{"formula": "ordered TaW₀.₈Mo₀.₂", "sg": "P4/mmm", "case": "(110) slab, 9.1 Å thin film", "xc": "HSE06", "computed band gap [eV]": 0.00}
{"formula": "GeLa₄P₂", "sg": "Cmcm", "case": "(110) slab, 8.1 Å thin film", "xc": "LDA", "computed band gap [eV]": 0.00}
{"formula": "2H-BaNiO₃", "sg": "P6₃/mmc", "case": "(112̄0) slab, 11.2 Å thin film", "xc": "HSE06", "computed band gap [eV]": 2.87}
{"formula": "Sc2Zr2N3", "sg": "C2/m", "xc": "HISS+SOC", "computed band gap [eV]": 0.00}
{"formula": "GeMgN₂", "sg": "P2₁/c", "case": "(010) slab, 9.8 Å thin film", "experiment": "GeMgN2 (Pna21): band gap 4.28 eV (film, optical transmittance)", "xc": "HSE12", "computed band gap [eV]": 3.84}
{"formula": "VMnRuCo", "sg": "F-43m", "case": "(110) surface, 4.1 Å film", "xc": "PBEsol+SOC", "remark": "doubtful", "computed band gap [eV]": 0.00}
{"formula": "intermetallic WRh₄Pt₄", "sg": "I4/mmm", "case": "(110) slab, 11.5 Å thin film", "xc": "rMS-RPBEl", "computed band gap [eV]": 0.00}
{"formula": "intermetallic Ni₅In₃", "sg": "Cmmm", "xc": "LDA", "computed band gap [eV]": 0.00}
{"formula": "NiAs-type MoN", "experiment": "MoN (hexagonal, ordered, P63mc): band gap 0 eV (a metal, no gap)", "xc": "GGA-PBEsol", "computed band gap [eV]": 0.00}
{"formula": "GdP5", "sg": "P21/m", "case": "(001) surface, 10.4 Å film", "xc": "HSE06", "remark": "doubtful: the cell's symmetry or starting geometry may have kept it from a lower structure", "computed band gap [eV]": 0.00}
{"formula": "BaLi₂SSiTe₃", "sg": "Cm", "xc": "LDA", "computed band gap [eV]": 0.73}
{"formula": "intermetallic YFeAl₄", "sg": "Pmma", "case": "(001) slab, 20.0 Å thin film", "xc": "LDA", "computed band gap [eV]": 0.00}
{"formula": "InP", "sg": "P42/mnm", "experiment": "InP (zinc-blende, F-43m): band gap 1.29 eV", "xc": "HSEsol", "computed band gap [eV]": 1.41}
{"formula": "Au2Sn", "sg": "I4/mmm", "case": "(100) surface, 13.0 Å film", "xc": "LDA", "computed band gap [eV]": 0.00}
{"formula": "intermetallic RhCo₃", "sg": "Pm3̄m", "case": "(311) slab, 6.5 Å thin film", "xc": "GGA-PBEsol", "computed band gap [eV]": 0.00}
{"formula": "intermetallic Sc₅Ag₄Zn", "sg": "P4/mmm", "case": "(101) slab, 6.6 Å thin film", "xc": "HSE06", "computed band gap [eV]": 0.00}
{"formula": "TaNi4Ga", "sg": "C2/m", "case": "(100) surface, 6.4 Å film", "xc": "GGA-PBEsol", "computed band gap [eV]": 0.00}
{"formula": "intermetallic ZrNiAuAl", "sg": "P3̄m1", "case": "(101̄0) slab, 3.7 Å thin film", "xc": "HSE06", "computed band gap [eV]": 0.00}
{"formula": "Co4PdAl5", "sg": "P4/mmm", "case": "(110) surface, 7.9 Å film", "xc": "HSE06", "computed band gap [eV]": 0.00}
{"formula": "ordered HgSe₀.₄Te₀.₆", "sg": "I4̄m2", "case": "(100) slab, 4.5 Å thin film", "xc": "HSE06", "computed band gap [eV]": 1.75}
{"formula": "intermetallic CaZnAl", "case": "(100) thin film, thickness t ≈ 9 Å (ordered-cell indices), In substitution at the outermost Al sites", "xc": "HSE06", "computed band gap [eV]": 0.00}
{"formula": "intermetallic Pd₃InSn", "sg": "C2/m", "case": "(100) slab, 19.4 Å thin film", "xc": "HSE06", "computed band gap [eV]": 0.00}
{"formula": "Ag7Cu", "sg": "P4/mmm", "xc": "HSE06", "computed band gap [eV]": 0.00}
{"formula": "ordered Sn₀.₂₅Ge₀.₇₅", "sg": "Imm2", "case": "(010) slab, 6.8-Å-thick slab passivated with hydrogen", "xc": "r²SCAN", "computed band gap [eV]": 0.25}
{"formula": "intermetallic Y₂CuGa", "sg": "P4/mmm", "case": "(110) slab, 9.7 Å thin film", "xc": "HSE06", "computed band gap [eV]": 0.00}
{"formula": "ordered Cd₀.₂₅Hg₀.₅Zn₀.₂₅S", "sg": "I4̄2m", "case": "(100) slab, 11.5 Å thin film", "xc": "LDA", "computed band gap [eV]": 0.76}
{"formula": "Br₂HfS₂", "sg": "C2/m", "case": "2D slab, 1L", "xc": "r2SCAN+D3(BJ)", "computed band gap [eV]": 2.14}
{"formula": "ordered In₀.₂₅Al₀.₇₅As₀.₇₅Sb₀.₂₅", "sg": "P3m1", "case": "(112̄0) slab, 4.2 Å thin film", "xc": "GGA-PBEsol", "computed band gap [eV]": 1.77}
{"formula": "L10 IrNb", "case": "(101) slab, 9.1 Å thin film", "experiment": "bulk IrNb (phase not stated): band gap 0 eV (a metal, no gap)", "xc": "HSE06", "computed band gap [eV]": 0.00}
{"formula": "lead manganese bromide (PbMnBr₄)", "sg": "P2/m", "case": "2D slab, layer count 3", "xc": "LDA+U", "computed band gap [eV]": 2.76}
{"formula": "intermetallic Y₂Fe₂In", "sg": "P2/m", "xc": "HSE06", "computed band gap [eV]": 0.00}
{"formula": "Ag6Al", "case": "(101) film, about 9 Å thick ({771} on the underlying cubic axes), with Cu for the outermost Ag", "xc": "HISS", "computed band gap [eV]": 0.00}